- PuSb in Fm-3m: SevenNet-0 (machine-learned potential) volume 30.7 A^3/atom; vs experiment: volume = 30.15 Å³/atom (diffraction)